compound	space group	system	functional	remark	result	measured
Pt7Pd2	P-31m	-	r2SCAN	-	volume 15.2 Å³/atom	-
(110)-oriented TiV₂ surface	#139	thickness t = 10.7 Å	r2SCAN	-	work function 4.68 eV	-
Ti₂VSn	-	(110) surface slab, approximately 12 Å thick, indexed in the ordered unit cell, with Si on the outermost Sn sites	BEEF-vdW	doubtful: the cells may be in different spin or electronic states, so their differences needn't come from the stated change	density of states within about 0.2 eV of the Fermi level 0.914 states/eV per atom	-
ordered YAuSi₀.₇₅Ge₀.₂₅	#8	-	r2SCAN	-	formation energy -0.93 eV/atom	-
FeCo₄Pd₃Pt₃Cu	#6	-	HISS	doubtful: the cell isn't fully relaxed	volume 14.2 Å³/atom	-
Sc₆IrSb₂	#157	-	r2SCAN+SOC	-	density of states within about 0.4 eV of the Fermi level 1.009 states/eV per atom	-
AlGa₅Si₆P₆	#8	-	r2SCAN+D4	doubtful	mean electron effective mass 0.34 m_e	-
La₃Pd₄Ge₄	#12	-	HSE06	-	density of states within about 0.4 eV of the Fermi level 0.493 states/eV per atom	-
GeSi₃C	#8	neutral point defect V_Ge (next to 3 C and 1 Si), 40-atom supercell, referenced to the pure elements	r2SCAN	-	formation energy 3.37 eV	-
ScPd₁₄Zn	#123	point defect Au_Pd (site 2 of 5), doped with 7.14% gold	PBEsol	-	density of states within about 0.4 eV of the Fermi level 0.981 states/eV per atom	-
V₂CrMn	#123	point defect Zn_Mn, 1 out of 8	HSE12	-	density of states within about 0.4 eV of the Fermi level 0.460 states/eV per atom	-
(100)-oriented Sc₂Te surface	#12	thickness t = 22.5 Å	PBEsol	-	work function 3.61 eV	-
ordered In₀.₄Ga₀.₆N	#44	point defect Cd_Ga (site 2 of 2), 1 out of 9	HSE06	doubtful: the run may have ended in a false, metastable or unconverged electronic or spin state	calculated widest gap near the Fermi level 1.056 eV; calculated gap between filled and empty levels 0.000 eV; net spin moment of the cell 0.500 μB; largest spin moment on one atom 0.152 μB	In0.4Ga0.6N (alloy, P63mc): band gap = 2.05 eV (film, optical transmission)
(101)-oriented MgHf₂Ir₃ surface	#123	thickness t = 12.0 Å	MS0	doubtful: it includes the strain energy of another functional's geometry	surface energy 2.51 J/m2	-
ZrCu₄Al₈	#12	point defect Cd_Al (12-fold site), 1 out of 16	r2SCAN	-	density of states within about 0.4 eV of the Fermi level 0.296 states/eV per atom	-
SnPtO₄	-	point defect Ge_Sn in a sheet, doped with 16.7% germanium	LDA	-	electron affinity 5.77 eV	-
Sr2Mg2ZnAu3Ga4	Cm	-	MACE-MPA-0 (machine-learned potential)	-	transverse speed of sound in a polycrystal 1.941 km/s; elastic Debye temperature 231.1 K	-
wurtz-stannite Cu₂CdSiS₄	-	point defect Zr_Cu, doped with 25% zirconium	WC	doubtful	net spin moment of the cell 0.332 μB; largest spin moment on one atom 0.122 μB	-
La3Co	Pnma	-	SevenNet-l3i5 (machine-learned potential)	-	volume 29.9 Å³/atom	-
AlSiTe	#12	-	r2SCAN+rVV10	-	volume 27.2 Å³/atom	-
Al2PAs	R-3m	(11-20) surface, 9.0 Å film	SCAN+rVV10	doubtful: it includes the strain energy of another functional's geometry	surface energy 0.89 J/m2	-
Cs2SnCl3Br	I4mm	(100) surface, 8.2 Å film	PBEsol	-	ionization energy 4.59 eV	-
(100)-oriented YbFe₂Ge₂ surface	#139	thickness t = 7.7 Å	PBEsol	-	largest spin moment on one atom 1.893 μB	-
Ta7Ni6	R-3m	-	r2SCAN+rVV10	-	volume 14.1 Å³/atom	-
Mg3Pd4Al2	P-3m1	Cd substituting for Pd (8-fold site), 1 in 16	HSE06	-	density of states within about 0.4 eV of the Fermi level 0.283 states/eV per atom	-
NbPdSi	#62	-	PBEsol	-	volume 14.8 Å³/atom	-
ordered Ta₀.₅Nb₀.₅VO₃	#146	point defect W_V (site 1 of 2), 1 out of 8	optPBE-vdW	-	density of states within about 0.4 eV of the Fermi level 0.483 states/eV per atom; spin polarisation near the Fermi level 17.33 %; net spin moment of the cell 13.86 μB; largest spin moment on one atom 2.114 μB	-
CrSiTe₃ (chromium silicon tritelluride)	#148	2D form, thickness of 2 layers	rev-vdW-DF2	-	electron affinity 4.73 eV	-
GeSi₃C₃Sn	#156	point defect P_Si (site 2 of 6), doped with 16.7% phosphorus	LDA	-	density of states within about 0.4 eV of the Fermi level 0.155 states/eV per atom	-
HfZr₃Zn₂In₅	#6	-	PBEsol	-	longitudinal speed of sound in a polycrystal 4.555 km/s; transverse speed of sound in a polycrystal 2.603 km/s; elastic Debye temperature 316.4 K	-
Ru₇SSi₈	#1	middle pair	mBEEF	doubtful: it includes the strain energy of another functional's geometry	interaction energy of the pair (negative for attraction) -0.982 eV	-
(110)-oriented Ti₂ZnGe₃ surface	#38	thickness t = 7.7 Å	r2SCAN	-	work function 4.28 eV	-